Q: What does r2SCAN+rVV10 give for orthorhombic Cd(NH₂)I in Pmm2?
A: The calculated smallest direct band-gap energy E_g,dir is 2.00 eV.

Task: estimate the PBE0 result for BaPb2F6 in P321.
Answer: calculated smallest direct band-gap energy E_g,dir 5.76 eV, ρ 7.17 g cm⁻³ and energy above the convex hull of competing phases 34 meV/atom

Q: What does r2SCANh give for MnCl in R-3m?
A: The calculated smallest direct band-gap energy E_g,dir is 2.69 eV and the ρ is 3.37 g cm⁻³.

Q: What does hybrid DFT (HSE06) give for CsRbBr2 in P4/mmm?
A: The calculated smallest direct band-gap energy E_g,dir is 5.66 eV.

Task: estimate the r2SCAN+U result for tetragonal Sr₄Fe₄O₁₁ in P4/mmm.
Answer: calculated smallest direct band-gap energy E_g,dir 1.10 eV

Q: What does DFT (r2SCAN) give for trigonal NaMn₂AsSe in P3m1?
A: The calculated smallest direct band-gap energy E_g,dir is 0.94 eV.

Task: estimate the r2SCAN+U result for tetragonal K₂CoPdF₆ in P4/mmm.
Answer: calculated smallest direct band-gap energy E_g,dir 1.95 eV

Task: estimate the hybrid DFT (HSE06) result for CsKAuSn in I-42m.
Answer: calculated smallest direct band-gap energy E_g,dir 0.96 eV

Task: estimate the HSEsol result for cubic Tl₃NbS₄ in P4̄3m.
Answer: calculated smallest direct band-gap energy E_g,dir 3.90 eV, ρ 3.19 g cm⁻³ and energy above the convex hull of competing phases 68 meV/atom
Measurements on Tl3NbS4 (I-43m) find a band gap of 2.58 eV.

Q: What does hybrid DFT (HSE06) give for orthorhombic LiBC₂O₆ in C222₁?
A: The calculated smallest direct band-gap energy E_g,dir is 8.07 eV.

Task: estimate the hybrid DFT (HSE06) result for orthorhombic BaInS₂Br in C222₁.
Answer: calculated smallest direct band-gap energy E_g,dir 3.30 eV

Task: estimate the HSE06+D3 result for AgTiO2F in I212121.
Answer: calculated smallest direct band-gap energy E_g,dir 3.19 eV, ρ 6.06 g cm⁻³ and energy above the convex hull of competing phases 25 meV/atom

Q: What does hybrid DFT (HSE06) give for trigonal MgAs₂Br₂ in P3̄m1?
A: The calculated smallest direct band-gap energy E_g,dir is 1.98 eV.

Q: What does hybrid DFT (HSE06) give for monoclinic Rb₂KYBr₆ in P2₁/c?
A: The calculated smallest direct band-gap energy E_g,dir is 5.86 eV.

Q: What does DFT (r2SCAN) give for Mg7O6(OH)2 in I4/mmm?
A: The calculated smallest direct band-gap energy E_g,dir is 4.75 eV.

Task: estimate the hybrid DFT (HSE06) result for rhombohedral Li₃Al₃Te₂O₁₂ in R3.
Answer: calculated smallest direct band-gap energy E_g,dir 4.26 eV

Q: What does hybrid DFT (HSE06) give for orthorhombic Sr₃MgPbSn in Pmc2₁?
A: The calculated smallest direct band-gap energy E_g,dir is 0.21 eV and the ρ is 4.93 g cm⁻³.

Q: What does hybrid DFT (HSE06) give for tetragonal K₂PbO₂F₂ in I4/mmm?
A: The calculated smallest direct band-gap energy E_g,dir is 1.63 eV.

Task: estimate the r2SCAN+rVV10 result for TlCl in Pm-3m.
Answer: calculated smallest direct band-gap energy E_g,dir 2.36 eV
When it is measured, the smallest direct gap is 3.42 eV.

Task: estimate the hybrid DFT (HSE06) result for rhombohedral Na₄BaP₂ in R3̄m.
Answer: calculated smallest direct band-gap energy E_g,dir 1.62 eV

Task: estimate the hybrid DFT (HSE06) result for monoclinic As₄S in C2/c.
Answer: calculated smallest direct band-gap energy E_g,dir 1.03 eV

Task: estimate the hybrid DFT (HSE06) result for monoclinic P₂Se₂S in Cm.
Answer: calculated smallest direct band-gap energy E_g,dir 2.02 eV

Q: What does hybrid DFT (HSE06) give for CsSrCl3 in P4/mbm?
A: The calculated smallest direct band-gap energy E_g,dir is 6.67 eV.

Task: estimate the hybrid DFT (HSE06) result for Tl4HgSeS2 in Ibam.
Answer: calculated smallest direct band-gap energy E_g,dir 0.81 eV

Q: What does hybrid DFT (HSE06) give for monoclinic Berthollet's salt?
A: The calculated smallest direct band-gap energy E_g,dir is 7.18 eV.
In the lab, KClO3 (P21/m) shows a band gap of 8.0 eV (reflection and photoemission yield spectra).

Task: estimate the DFT (r2SCAN) result for K2Ba4Nb2O9(O2) in P1 (no spin).
Answer: calculated smallest direct band-gap energy E_g,dir 3.40 eV

Task: estimate the HSEsol result for orthorhombic Na₂LiScP₂ in Ibam.
Answer: calculated smallest direct band-gap energy E_g,dir 1.78 eV and ρ 2.08 g cm⁻³

Q: What does HSEsol give for tetragonal Li₂CdGeSe₄ in I4̄?
A: The calculated smallest direct band-gap energy E_g,dir is 2.82 eV, the ρ is 4.41 g cm⁻³ and the energy above the convex hull of competing phases is 5 meV/atom.
Experiment gives Li2CdGeSe4 (Pna21) a band gap of 2.5 eV (powder, diffuse reflectance). Experiment gives Li2CdGeSe4 (orthorhombic) a density of 4.357 g/cm³ (X-ray density).

Task: estimate the hybrid DFT (HSE06) result for hexagonal NaHg₂O₂I in P6₂22.
Answer: calculated smallest direct band-gap energy E_g,dir 2.70 eV

Q: What does r2SCAN+rVV10 give for BiSnBr2 in P21/m?
A: The calculated smallest direct band-gap energy E_g,dir is 0.36 eV.

Task: estimate the hybrid DFT (HSE06) result for orthorhombic lithium calcium germanate (Li₂CaGeO₄) in Pmn2₁.
Answer: calculated smallest direct band-gap energy E_g,dir 6.01 eV

Task: estimate the DFT-PBE result for tetragonal Cd₂BP₅ in I4̄.
Answer: calculated smallest direct band-gap energy E_g,dir 0.88 eV